When Pd2B (Pnnm) ((001) in-plane biaxial strain of +2.25%, no out-of-plane cell relaxation) is calculated with r2SCAN, the average DOS within approximately ±0.2 eV of the Fermi level is 0.284 states/eV per atom, the strain-induced change in total energy is 15.03 meV/atom and the mean in-plane stress σ∥ (positive = tensile) is 7.942 GPa. When Ca3Al3Ge2NbO14 (P321) is calculated with PBEsol (remark: doubtful), the electron band mass is 1.87 mₑ. We ran HSE06+D3 on γ-glycine (C2H5NO2) (P31) (at 4 GPa) and found that its theoretical Eg (direct) is 6.895 eV and its hole effective mass (harmonic mean over directions) is 3.218 mₑ. In experiments on C2H5NO2 (P31) at ambient pressure, the optical gap is 4.86 eV (UV-vis transmission). We ran r2SCAN on Cd2SnSiAs4 (Aem2) and found that its relative energy vs. I-4 ordering is 23.24 meV/atom. We ran r2SCAN on L12 Au3Cu ((110)-plane biaxial strain: -2%) and found that its crystal density is 16.99 g/cm3, its mean nearest-neighbor separation is 2.781 Å, its minimum distance from Cu to its nearest neighbors is 2.781 Å, its d_max from Cu to its first coordination shell is 2.924 Å and its relative change in the (110) interplanar spacing is 3.046 %. When Rb2PbSb2 (Ibam) is calculated with PBEsol, the E_f is -0.23 eV per atom. When SrNbPO2 (P4/mmm) is calculated with r2SCAN, the average DOS within approximately ±0.2 eV of the Fermi level is 0.080 states/eV per atom. We ran r2SCAN on Fe5Co2Ni (I4/mmm) ((001)-plane biaxial strain: -1%) and found that its average DOS within approximately ±0.2 eV of the Fermi level is 0.577 states/eV per atom, its spin polarization near the Fermi level is -55.83 %, its highest spin moment of any atom is 2.980 μB, its strain-induced change in total energy is 1.867 meV/atom and its mean in-plane stress σ∥ (positive = tensile) is -2.714 GPa.